The (110) facet of Ge$_{2}$Ni$_{4}$Sc (space group P4$_{2}$/mnm, tetragonal) (no spin) was studied in r2SCAN, where its E$_{surf}$ equals 1.76 J/m^2. Ba2LaC10O3 (space group Pmmn) was studied in r2SCAN, where its mean atomic volume equals 14.3 Å³/atom. Within r2SCAN, B$_{42}$BaMg$_{30}$ (space group P3, trigonal) is found to have a mean atomic volume of 11.8 Å³/atom. Within r2SCAN, the (011) facet of AsHfSi (space group Pnma, orthorhombic) is found to have a workfunction of 4.82 eV. The (10$\bar{1}$8) facet of Ga$_{2}$GeS$_{2}$ (space group P$\bar{3}$m1, trigonal) was studied in r²SCAN+D4 (remark: perhaps lowered by a distortion), where its E$_{surf}$ equals 0.65 J/m^2. BeF$_{2}$ (space group R$\bar{3}$m, rhombohedral) was studied in r²SCAN+rVV10, where its mean atomic volume equals 19.4 Å³/atom. Experimentally, BeF2 (R-3m) has a volume of 19.94 Å³/atom (diffraction). Within r²SCANh, Ca$_{33}$GeMn$_{4}$O$_{38}$ (space group R3, rhombohedral) (remark: the magnetic order is undecided) is found to have a magnetic moment of 0.00 Bohr magnetons per atom. InScSe$_{2}$ (space group R$\bar{3}$m, rhombohedral) was studied in r²SCAN+rVV10, where its theoretical density equals 4.87 g/cc, its formation energy ΔE$_{cp}$ relative to the most competing phases equals 200 meV per atom, its cohesive energy equals 4.27 eV per atom and its D(E$_{F}$) equals 0.40 per eV per atom. SrN2 (space group I4/mmm) was studied in r2SCAN, where its theoretical E$_{gap}$ equals 0.00 eV. Within r²SCAN+rVV10, CoGa$_{6}$K (space group P4/mmm, tetragonal) is found to have a magnetic moment of 0.00 Bohr magnetons per atom. Within G0W0@r²SCAN (with r²SCAN's spin-orbit coupling added), AlAs$_{3}$Ca$_{3}$ (space group Pnma, orthorhombic) is found to have a theoretical direct bandgap E$_{g}$,dir (G0W0 with SOC) of 1.70 eV and a theoretical energy difference between the lowest direct and fundamental quasiparticle gaps (G₀W₀ including spin–orbit coupling) of 0.00 eV. NiPd$_{2}$Ta (space group I4/mmm, tetragonal) (compare: mixture) was studied in BEEF-vdW, where its BEEF-vdW formation energy equals -0.366 eV per atom, its formation energy uncertainty from the BEEF-vdW ensemble equals 0.073 eV per atom, its spread of ΔE = E − E(competing-phase mixture) equals 17 meV per atom and its fraction of the ensemble in which it is lower in energy than the mixture of competing phases equals 2 %. orthorhombic O$_{4}$SiSr$_{2}$ was studied in HSE06, where its theoretical lowest direct bandgap equals 6.24 eV. Interstitial He in La3N4H3 (space group Fm-3m) was studied in r2SCAN, where its He binding energy (one added atom) equals -0.11 eV, its volume occupied by a single inserted He atom equals 4.5 Å³ and its change in total cell magnetisation on addition of one helium atom equals 0.00 μ_B. Within r2SCAN, AlOsRu$_{6}$Ti$_{6}$ (space group R$\bar{3}$m, rhombohedral) is found to have an incompressibility of 233 GPa. Within r2SCAN, Hf4Zr16O37S (space group P1) is found to have an incompressibility of 185 GPa.